Simulation summary

At the PBEsol level, Cs₂HgGeBr₆ (P4/mmm, No. 123) shows a calculated band gap of 0.00 eV.
At the PBE+D3(BJ) level, Zn₂PI (P3m1, No. 156) (remark: without LO-TO splitting) shows an ω_max(Γ) of 351 cm^-1.
At the PBEsol level, Cu₄OS (P4̄3m, No. 215) (+2% [111] uniaxial strain) shows a cell parameter a of 4.540 Å, a volumetric mass density of 5.367 g/cm^3, an average nearest-neighbor distance ⟨d_NN⟩ of 1.880 Å, a shortest S–X distance (X in the first shell) of 2.095 Å, a maximum distance from S to its first-shell neighbors of 2.096 Å and a mean lateral strain ε_lat of -1.035 %.
According to PBEsol, KBiO₂ (R3̄m, No. 166) (pressure: 5 GPa) (remark: doubtful) has a directionally averaged hole effective mass (harmonic mean) of 2.061 mₑ.
At the PET-OMat-S (machine-learned potential) level, body-centered cubic Ta (pressure: 3 GPa) shows a volume per atom of 18.0 Å³ per atom. As measured, Ta (Im-3m) at ambient pressure has a volume of 18.01 Å³/atom (diffraction).
According to PBEsol, FeCo₂Ni₃ (C2/m, No. 12) (pressure: 20 GPa) has a cell parameter a of 7.702 Å, a b of 3.361 Å, a lattice parameter c of 4.828 Å, a volumetric mass density of 9.885 g/cm^3, an average nearest-neighbor distance ⟨d_NN⟩ of 2.372 Å and a shortest Ni–X distance (X in the first shell) of 2.375 Å.
At the PBEsol level, B₃InP₄ (P4̄m2, No. 115) shows a lowest zone-centre optic mode frequency (negative when imaginary) of 67.72 cm^-1.
At the PBEsol level, TaW (Cmmm, No. 65) (-3% [100] uniaxial strain) shows a lowest zone-centre optic mode frequency (negative when imaginary) of 138.4 cm^-1.
According to mBJ, Mg₂Zn₃O₅ (R3m, No. 160) has a directionally averaged hole effective mass (harmonic mean) of 1.401 mₑ.
At the HSE06 level, K5TeCl3 (P-62m) shows a calculated band gap of 1.27 eV.
According to PBE+D3(BJ), Mo₃WS₈ (Imm2, No. 44) (+1.5% biaxial strain in (010), no Poisson relaxation) has a calculated band gap of 0.76 eV.
According to PBEsol, CsPbI₂Br (P4/mmm, No. 123) (pressure: 2 GPa) has a volume per atom of 42.2 Å³ per atom. Experimentally, CsPbI2Br (P21/m) at ambient pressure has a volume of 48.16 Å³/atom (295 K, diffraction).